Computed values

At the optB86b-vdW level, tarapacaite (K2CrO4) (remark: without LO-TO splitting) shows a highest optical phonon frequency at Γ of 951 1/cm. At the PET-MAD, harmonic, on a structure that the potential relaxed and DFT didn't level, sulvanite Cu3VS4 (P-43m, #215) (remark: without LO-TO splitting) shows a highest optical phonon frequency at Γ of 431 1/cm. As measured, TmPO4 (I41/amd) has a highest zone-centre phonon of 1065 cm⁻¹ (single crystal, 295 K, polarised Raman scattering). At the BLYP level, TmPO4 (I41/amd) (remark: without LO-TO splitting) shows a highest optical phonon frequency at Γ of 996 1/cm. In the lab, GaTe (C2/m) shows a highest zone-centre phonon of 284 cm⁻¹ (Raman scattering). According to DFT-PBEsol, monoclinic GaTe (remark: without LO-TO splitting) has a highest optical phonon frequency at Γ of 278 1/cm. At the r2SCAN0 level, 1T-TiSe2 (remark: without LO-TO splitting) shows a highest optical phonon frequency at Γ of 330 1/cm. When AgBr (Fm-3m) is measured, the highest zone-centre phonon is 79 cm⁻¹ (290 K, far-infrared reflection). According to BLYP, rock-salt AgBr (remark: without LO-TO splitting) has a highest optical phonon frequency at Γ of 50 1/cm. In the lab, BN (F-43m) shows a highest zone-centre phonon of 1056 cm⁻¹ (zinc blende (cubic), Raman scattering). According to DFT (LDA), zinc-blende BN (remark: without LO-TO splitting) has a highest optical phonon frequency at Γ of 1068 1/cm. Measurements on MoO3 (Pnma) find a highest zone-centre phonon of 995 cm⁻¹ (α, orthorhombic, powder, Raman-active modes only, Raman scattering). At the revTPSS level, alpha-MoO3 (Pnma, #62) (remark: it relaxed far from the starting structure; without LO-TO splitting) shows a highest optical phonon frequency at Γ of 1029 1/cm.